Calculated properties

GaAl3Sb2As2 (Amm2); HSE06 hybrid DFT; average volume per atom: 26 Å³/atom
monoclinic cesium tetrafluoroantimonate(III) (C2); DFT-LDA (remark: doubtful: it relaxed to a cell whose proportions differ from the given one's by over 8%); average volume per atom: 20 Å³/atom; vs observed: CsSbF4 (Pbam): volume 20.03 Å³/atom (diffraction)
Ag2CuIn4 (C2/m); DFT (PBEsol); average volume per atom: 21 Å³/atom
monoclinic RbK3Te2Br8I4 (Pm, no. 6); DFT (PBEsol); average volume per atom: 37 Å³/atom
rhombohedral YRh<sub>4</sub>Ga<sub>2</sub>Al (R-3m); MACE-MPA-0 (machine-learned potential); average volume per atom: 15 Å³/atom
orthorhombic Rh<sub>5</sub>CuAl<sub>6</sub> (Immm); SevenNet-l3i5 (machine-learned potential); average volume per atom: 14 Å³/atom
orthorhombic Pd<sub>5</sub>SnTe<sub>2</sub> (Fmmm); r2SCAN+D3(BJ); average volume per atom: 20 Å³/atom
tetragonal Au<sub>2</sub>Sn (I4/mmm); PET-OMat-S (machine-learned potential); average volume per atom: 21 Å³/atom
Co3Cu4 (I4mm); DFT (PBEsol); average volume per atom: 11 Å³/atom
monoclinic ZrSiGe (Pm); HISS; average volume per atom: 17 Å³/atom
monoclinic ScIn<sub>2</sub>Ga<sub>2</sub>N<sub>5</sub> (Cm); DFT (PBEsol); average volume per atom: 13 Å³/atom
Lu3NiAl3Ge2 (P-62m); r2SCAN meta-GGA; average volume per atom: 18 Å³/atom
tetragonal Li<sub>2</sub>TlI<sub>3</sub> (P-4m2); DFT (PBEsol); average volume per atom: 33 Å³/atom
orthorhombic ZrNiIr (Imma); mBEEF; average volume per atom: 15 Å³/atom
Ti4C (R-3m); PET-OMat-S (machine-learned potential); average volume per atom: 15 Å³/atom
tetragonal MgY<sub>2</sub> (P4/mmm); MEAM (force field); average volume per atom: 29 Å³/atom